We ran r²SCAN on CGe (space group No. 44) and found that its mean atomic volume is 12 Å^3/atom.
When monoclinic Ba2BiO6Ta is calculated with OFR2, the mean atomic volume is 16 Å^3/atom.
We ran GGA-PBEsol on SrMgSe4 (space group I222) and found that its mean atomic volume is 25 Å^3/atom.
We ran HSE12s on AgCuIrTi (space group No. 216) and found that its mean atomic volume is 15 Å^3/atom.
We ran r²SCAN on BaCdOPo (space group No. 186) and found that its mean atomic volume is 30 Å^3/atom.
As measured, SrF2 (Fm-3m) has a volume of 16.26 Å³/atom (diffraction). When cubic SrF2 (space group Fm-3m) is calculated with PET-MAD-S 1.6 (machine-learned potential), the mean atomic volume is 16 Å^3/atom.
When AlB2P3 (space group P3m1) is calculated with r2SCAN+D3(BJ)-ATM, the mean atomic volume is 14 Å^3/atom.
We ran PET-MAD-S 1.6 (machine-learned potential) on HIK2S (space group No. 11) and found that its mean atomic volume is 31 Å^3/atom.
We ran PET-OMAD-S (machine-learned potential) on Ge2Rh2Ti (space group No. 69) and found that its mean atomic volume is 16 Å^3/atom.
We ran r2SCAN+D3(BJ) on B2 InLa and found that its mean atomic volume is 30 Å^3/atom.
In experiments on unstrained BaO3Zr (Pm-3m), the volume is 14.73 Å³/atom (diffraction). When cubic perovskite BaO3Zr (+2% uniaxial strain along [001]) is calculated with optB88-vdW, the mean atomic volume is 15 Å^3/atom.
When BrCl3CsGeRb (space group No. 44) is calculated with GGA-PBEsol, the mean atomic volume is 33 Å^3/atom.
When InNb5 (space group No. 123) (+3.6% biaxial strain in the (001) plane) is calculated with TM, the mean atomic volume is 19 Å^3/atom.
We ran r²SCAN on Ga3Al2Sb5 (space group I-4m2) and found that its mean atomic volume is 29 Å^3/atom.
Measurements on O4SiZn2 (R-3) at ambient pressure find a volume of 12.42 Å³/atom (diffraction). We ran PET-OMAD-S (machine-learned potential) on O4SiZn2 phase II (at 6 GPa) and found that its mean atomic volume is 11 Å^3/atom.
Experimentally, AlN (P63mc) at ambient pressure has a volume of 10.43 Å³/atom (diffraction). We ran PET-OMat-S+D3(BJ) (machine-learned potential) on AlN (space group No. 136) (at 6 GPa) and found that its mean atomic volume is 11 Å^3/atom.